Computed values

DFT-PBE gives trigonal RbAu3Se2 in P-3m1, no. 164 a lattice constant a of 6.284 Å, a lattice constant c of 5.636 Å, a density of 7.189 g/cm³, a mean distance to the nearest neighbour of 2.695 Å, a shortest distance from Se to its first shell of neighbours of 2.474 Å and a longest distance from Se to its first shell of neighbours of 2.474 Å. Experimentally, it has a = 6.112 Å (single crystal, single-crystal diffraction).

DFT-PBE gives LuTiSi in P4/nmm a lattice constant a of 3.980 Å, a lattice constant c of 7.400 Å, a density of 7.110 g/cm³ and a mean distance to the nearest neighbour of 2.769 Å. In the lab, LuTiSi (P4/nmm) shows a = 3.974 Å (powder X-ray diffraction).

DFT-PBE predicts that orthorhombic TiCoPtAl in Pmmm, no. 47 (-2.4% (001) biaxial strain) has a lattice constant a of 3.288 Å, a lattice constant b of 3.935 Å, a lattice constant c of 4.258 Å, a density of 9.913 g/cm³, a mean distance to the nearest neighbour of 2.564 Å and a shortest distance from Ti to its first shell of neighbours of 2.564 Å.

DFT-PBE predicts that a sheet of Sb2SeTe2 has a lattice constant a of 4.229 Å, a mean distance to the nearest neighbour of 3.008 Å, a height between the outermost atoms of 7.098 Å, a shortest distance from Sb to its first shell of neighbours of 3.001 Å and a longest distance from Sb to its first shell of neighbours of 3.036 Å.

DFT-PBEsol predicts that rhombohedral In4GaAs2Sb3 in R3m, no. 160 has a lattice constant a of 4.430 Å, a lattice constant c of 54.35 Å, a density of 5.630 g/cm³ and a mean distance to the nearest neighbour of 2.674 Å.

DFT-PBE predicts that SmCr4Fe2Ga6 in Immm has a lattice constant a of 5.015 Å, a lattice constant b of 8.716 Å and a lattice constant c of 8.828 Å.

DFT-PBEsol gives tetragonal Cu2InGaTe4 in I-4, no. 82 (-1.5% uniaxial strain parallel to [001]) a lattice constant a of 6.112 Å, a lattice constant c of 11.99 Å, a density of 6.094 g/cm³, a mean distance to the nearest neighbour of 2.586 Å, a shortest distance from Te to its first shell of neighbours of 2.537 Å and a longest distance from Te to its first shell of neighbours of 2.792 Å.

DFT-PBE gives tetragonal NiFe in P4/nmm, no. 129 (-2% (110) biaxial strain) a lattice constant a of 2.510 Å, a lattice constant c of 7.127 Å, a density of 8.485 g/cm³, a mean distance to the nearest neighbour of 2.460 Å, a longest distance from Fe to its first shell of neighbours of 2.613 Å and a strain normal to the (110) plane of 3.027 %. In the lab, unstrained NiFe (tetrataenite, P4/mmm) shows a density of 8.275 g/cm³ (calculated from cell).

DFT (LDA) gives trigonal LaYO3 in P-3m1, no. 164 (+1.2% (0001) biaxial strain) a lattice constant a of 3.807 Å, a lattice constant c of 11.41 Å, a density of 6.397 g/cm³, a mean distance to the nearest neighbour of 2.323 Å, a shortest distance from O to its first shell of neighbours of 2.226 Å and a longest distance from O to its first shell of neighbours of 2.846 Å.

DFT (r2SCAN) gives tetragonal SnHfO2S in P4/mmm, no. 123 a lattice constant a of 4.068 Å, a lattice constant c of 5.164 Å, a density of 7.019 g/cm³, a mean distance to the nearest neighbour of 2.312 Å, a shortest distance from S to its first shell of neighbours of 2.582 Å and a longest distance from S to its first shell of neighbours of 2.877 Å.

DFT-PBEsol gives orthorhombic Sn2GeSiO8 in Cmm2, no. 35 (-3% uniaxial strain parallel to [001]) a lattice constant a of 6.472 Å, a lattice constant b of 6.497 Å, a lattice constant c of 5.847 Å, a density of 6.297 g/cm³, a mean distance to the nearest neighbour of 1.861 Å and a shortest distance from O to its first shell of neighbours of 1.778 Å.

DFT-PBE predicts that inverse Heusler Mn2CoSi in F-43m, no. 216 (remark: doubtful) has a lattice constant a of 5.617 Å, a density of 7.378 g/cm³ and a mean distance to the nearest neighbour of 2.432 Å.

DFT (r2SCAN) gives trigonal Cu2CdSnO4 in P-3m1, no. 164 (-0.8% (11-20) biaxial strain) a lattice constant a of 3.397 Å, a lattice constant c of 11.45 Å, a density of 6.073 g/cm³, a mean distance to the nearest neighbour of 1.898 Å, a shortest distance from Sn to its first shell of neighbours of 2.188 Å and a longest distance from Sn to its first shell of neighbours of 2.204 Å.

PBE+D3(BJ) predicts that orthorhombic WMo2ReS8 in Imm2, no. 44 (+1.6% (010) biaxial strain) has a lattice constant a of 3.191 Å, a lattice constant b of 23.94 Å, a lattice constant c of 5.532 Å, a density of 6.432 g/cm³, a mean distance to the nearest neighbour of 2.402 Å and a shortest distance from Mo to its first shell of neighbours of 2.409 Å.

DFT-PBE predicts that monoclinic Li2P3 in C2/m, no. 12 has a lattice constant a of 5.964 Å, a lattice constant b of 15.33 Å, a lattice constant c of 4.531 Å, a density of 1.861 g/cm³, a mean distance to the nearest neighbour of 2.296 Å and a β of the conventional cell of 113.1 °.

DFT-PBEsol predicts that orthorhombic TiWO5 in Amm2, no. 38 has a lattice constant a of 3.760 Å, a lattice constant b of 3.801 Å, a lattice constant c of 12.67 Å, a density of 5.715 g/cm³, a mean distance to the nearest neighbour of 1.883 Å and a shortest distance from O to its first shell of neighbours of 1.815 Å.

DFT-PBEsol gives monoclinic Sn3GeO8 in C2/m, no. 12 a lattice constant a of 9.313 Å, a lattice constant b of 6.278 Å, a lattice constant c of 4.710 Å, a density of 6.714 g/cm³, a mean distance to the nearest neighbour of 1.968 Å and a β of the conventional cell of 90.22 °.

DFT-PBE gives monoclinic ZrTa2N3 in C2/m, no. 12 (under 5 GPa pressure) a lattice constant a of 13.71 Å, a lattice constant b of 3.151 Å, a lattice constant c of 6.283 Å, a density of 12.44 g/cm³, a mean distance to the nearest neighbour of 2.193 Å and a shortest distance from Zr to its first shell of neighbours of 2.246 Å.

DFT-PBEsol gives orthorhombic Mn3AuZn2 in Cmmm, no. 65 (-1.6% uniaxial strain parallel to [001]) a lattice constant a of 3.878 Å, a lattice constant b of 11.67 Å, a lattice constant c of 3.670 Å, a density of 9.850 g/cm³, a mean distance to the nearest neighbour of 2.641 Å and a shortest distance from Au to its first shell of neighbours of 2.670 Å.

DFT (r2SCAN) gives beta-LiAl (under 2.5 GPa pressure) a lattice constant a of 6.238 Å, a density of 1.856 g/cm³, a mean distance to the nearest neighbour of 2.701 Å, a shortest distance from Al to its first shell of neighbours of 2.701 Å, a longest distance from Al to its first shell of neighbours of 2.701 Å and a change in volume of -4.222 %. Experiment gives LiAl (δ, cubic, Fd-3m) at ambient pressure a density of 1.725 g/cm³. Experiment gives LiAl (NaTl type, Fd-3m) at ambient pressure a = 6.376 Å (300 K).

DFT (r2SCAN) predicts that orthorhombic KScHf2O6 in Amm2, no. 38 has a lattice constant a of 8.135 Å, a lattice constant b of 5.659 Å, a lattice constant c of 5.918 Å, a density of 6.546 g/cm³, a mean distance to the nearest neighbour of 2.085 Å and a shortest distance from Sc to its first shell of neighbours of 1.968 Å.

PBE+U predicts that TlCrS2O8 in P321 has a lattice constant a of 5.150 Å and a lattice constant c of 8.312 Å.

DFT-PBE predicts that HT-clinoenstatite MgSiO3 (+1% uniaxial strain parallel to [001]) has a lattice constant a of 10.23 Å, a lattice constant b of 8.828 Å, a lattice constant c of 5.439 Å, a density of 2.951 g/cm³, a mean distance to the nearest neighbour of 1.719 Å and a shortest distance from Si to its first shell of neighbours of 1.616 Å. As measured, unstrained MgSiO3 (enstatite (orthorhombic), Pbca) has a density of 3.18 g/cm³ (293 K).

DFT-PBE predicts that orthorhombic BaZrNi8Sn2 in Cmmm, no. 65 (-1.5% uniaxial strain parallel to [100]) has a lattice constant a of 5.033 Å, a lattice constant b of 9.000 Å, a lattice constant c of 8.360 Å, a density of 8.205 g/cm³, a mean distance to the nearest neighbour of 2.550 Å and a shortest distance from Zr to its first shell of neighbours of 2.770 Å.

PBE+D3(BJ) gives monoclinic CdZnCl4 in C2/m, no. 12 a lattice constant a of 11.91 Å, a lattice constant b of 3.693 Å, a lattice constant c of 6.457 Å, a density of 3.807 g/cm³, a mean distance to the nearest neighbour of 2.511 Å and a β of the conventional cell of 100.8 °.

DFT-PBEsol gives tetragonal Nb2CN in P4/mmm, no. 123 a lattice constant a of 3.118 Å, a lattice constant c of 4.420 Å, a density of 8.187 g/cm³ and a mean distance to the nearest neighbour of 2.205 Å.

DFT-PBE gives rhombohedral Fe6Au13Al7 in R-3, no. 148 a lattice constant a of 16.32 Å and a lattice constant c of 5.410 Å.

PBE+U predicts that triclinic KMnSe2O8 in P-1, no. 2 has a lattice constant a of 4.954 Å, a lattice constant b of 5.150 Å and a lattice constant c of 8.198 Å.

DFT-PBEsol predicts that tetragonal VTaC2 in I4_1/amd, no. 141 has a lattice constant a of 4.316 Å, a lattice constant c of 8.581 Å, a density of 10.63 g/cm³, a mean distance to the nearest neighbour of 2.120 Å, a shortest distance from Ta to its first shell of neighbours of 2.158 Å and a longest distance from Ta to its first shell of neighbours of 2.183 Å.

DFT (r2SCAN) gives orthorhombic HfWO4 in Cmmm, no. 65 a lattice constant a of 6.764 Å, a lattice constant b of 6.931 Å, a lattice constant c of 3.051 Å, a density of 9.900 g/cm³, a mean distance to the nearest neighbour of 2.031 Å and a shortest distance from W to its first shell of neighbours of 2.005 Å.

PBE+U predicts that trigonal EuCu2GeSe4 in P3_121, no. 152 has a lattice constant a of 6.511 Å and a lattice constant c of 16.17 Å.

PBE+U gives monoclinic Na2NiP2O7 in C2/c, no. 15 a lattice constant a of 14.90 Å, a lattice constant b of 5.803 Å, a lattice constant c of 8.271 Å and a β of the conventional cell of 115.7 °.